Simulation summary

According to LAK, a sheet of GeSb2Se2Te2 (+2.25% uniaxial strain along a shortest lattice vector, other dimensions held) (remark: doubtful: the k-points may have missed a band edge, or a crossing of bands) has an E_vac − E_CBM of 5.1 eV.

According to MACE-MPA-0+D3(BJ) (machine-learned potential), CdI2-type SnSe₂ (uniaxial strain ∥ [1-100]: +1%) has a strain energy per atom of 0.616 meV atom⁻¹ and a uniaxial stress σ (positive in tension) of 0.767 GPa.

At the PET-OMat-S (machine-learned potential) level, InGaAlP₃ (space group P3m1) shows a Hill-averaged shear modulus GH of 40.02 GPa, an isotropic Young's modulus in the Voigt–Reuss–Hill (VRH) scheme of 101.1 GPa, a stiffness matrix element C11 of 129.9 GPa, a stiffness matrix element C12 of 43.78 GPa, a stiffness matrix element C13 of 36.61 GPa and a stiffness matrix element C33 of 145.4 GPa.

According to PBE, 10H-ZnS (uniaxial strain ∥ [0001]: +1.5%) has a strain energy per atom of 1.594 meV atom⁻¹ and a uniaxial stress σ (positive in tension) of 1.700 GPa.

According to HSE06@PBE, ordered Mg₀.₅Cd₀.₅S (space group R3m) (+2% biaxial (0001) strain at constant perpendicular cell length) has a calculated band-gap energy of 2.8 eV.

According to PET-MAD-S 1.6 (machine-learned potential), 1T-PdTe₂ (at a pressure of 1.5 GPa) (remark: without LO-TO splitting) has a highest phonon wavenumber at q = 0 (without LO–TO splitting) of 180 cm^-1.

At the revPBE+D3(BJ) level, ordered Sn₀.₅Ge₀.₂₅Si₀.₂₅O₂ (space group P2/m) (+4.5% biaxial strain parallel to (001)) shows a calculated lowest direct bandgap of 0.765 eV.

According to GFN1-xTB (tight binding), ordered In₀.₅Ga₀.₅P₀.₅As₀.₅ (space group P3m1) (-1.6% biaxial strain parallel to (0001)) (remark: without LO-TO splitting) has a highest phonon wavenumber at q = 0 (without LO–TO splitting) of 326 cm^-1.

According to MACE-MPA-0 (machine-learned potential), Nb₂W₅ (space group C2/m) (uniaxial strain ∥ [100]: +2%) has a strain energy per atom of 5.371 meV atom⁻¹ and a uniaxial stress σ (positive in tension) of 5.072 GPa.

According to PET-OMat-S (machine-learned potential), BeO (space group F-43m) (+1.6% biaxial strain parallel to (111)) has a strain energy per atom of 5.806 meV atom⁻¹ and an average in-plane stress (tensile positive) of 7.875 GPa.

At the r²SCAN level, CuAu-type NiPt shows a magnetic moment per atom of 0.6 μ_B/atom. Experimentally, Ni0.5Pt0.5 (alloy, Fm-3m) has a saturation moment per atom of 0.22 μB (average moment per atom).

According to PBE+rVV10L, a sheet of Ti2Cl3Br3 (+2% biaxial strain in its plane) has a magnetic moment per atom of 0.2 μ_B/atom.

At the PBEsol level, LuYAl2O6 (space group P4/mmm) shows a volume per atom of 10 Å3/atom.

At the r²SCAN level, a sheet of C (-1.6% biaxial strain in its plane) (remark: without LO-TO splitting) shows a highest phonon wavenumber at q = 0 (without LO–TO splitting) of 1693 cm^-1.

According to MACE-MPA-0 (machine-learned potential), SrPbZr₂O₆ (space group P4/mmm) has a formation energy from the elements of -2.9 eV atom⁻¹.

At the PBE+D3 level, SnSi₅C₆ (space group P3m1) (+0.75% biaxial strain parallel to (0001)) shows a calculated lowest direct bandgap of 2.458 eV.